Simulation summary

BCT-zinc(II) oxide(100), 11.1-Å-thick slab; PBE0@PBE; theoretical minimum vertical band gap 3.546 eV; vs lab value: bulk ZnO (P63mc): band gap 3.37 eV (powder, 10 K, photoluminescence)
Sc4CN3 [Pm-3m, No. 221]; PBE; theoretical band gap 0.00 eV
Pb2AlNbO6 [P4/mmm, No. 123], neutral V_O (next to 1 Al and 1 Nb), vs. pure elements, 30 atoms/cell; PBE; formation energy E_f 5.01 eV
CePdBi [F-43m], (110) surface, 12.1 Å film; PBE; theoretical band gap 0.00 eV
Hf2ZrMoPb2 [Immm, No. 71]; PBE; DOS within ~0.2 eV of EF 0.528 states/eV per atom
W5Mo2(100) [Fmmm, No. 69], 7.9-Å-thick slab; r2SCAN; mean nearest-neighbor separation 2.564 Å; separation of the film's two opposite outermost atomic planes 6.186 Å; smallest interatomic separation 2.476 Å
cubic zinc telluride(110), 10.9-Å-thick slab; PBE; conduction band minimum below the vacuum level 3.56 eV; vs lab value: ZnTe (zincblende, F-43m): electron affinity 3.53 eV (300 K)
Sn2S3Se [Ima2, No. 46], neutral H_i, vs. pure elements, 24 atoms/cell; PBEsol (remark: doubtful: it includes the strain energy of another functional's geometry); formation energy E_f 0.17 eV
diamond cubic silicon(111) [Fd-3m, No. 227], 9.5-Å-thick slab passivated with hydrogen; r2SCAN; theoretical minimum vertical band gap 2.097 eV; vs lab value: bulk Si (Fd-3m): smallest direct gap 3.37 eV (298 K)
TiCu2, (001) film, about 9 Å thick (on the ordered crystal's own axes); r2SCAN; DOS within ~0.2 eV of EF 0.622 states/eV per atom
BiSb3Se2Te4 [Pm]; PET-OMAD-S+D3(BJ) (machine-learned potential); E_f -0.21 eV/atom
indium(III) phosphide, (110)-cut slab, ~8 Å thick, outermost In replaced by Al; AM05; workfunction 4.93 eV
Pt4SeS3Te4, free-standing 2D crystal; PBE; me* 1.24 mₑ
wurtzite gallium(III) phosphide(10-10) [P6_3mc, No. 186], 10.1-Å-thick slab; PBE; E_surf 0.64 J/m2; vs lab value: GaP (zinc-blende, F-43m): surface energy 1.9 J/m² ((110) face)
Hf2PtNiSn2(11-20) [R3m, No. 160], 4.4-Å-thick slab; PW91 (remark: doubtful: it includes the strain energy of another functional's geometry); E_surf 1.71 J/m2
MgAlB4(100) [Immm, No. 71], 9.1-Å-thick slab; PBEsol; workfunction 4.67 eV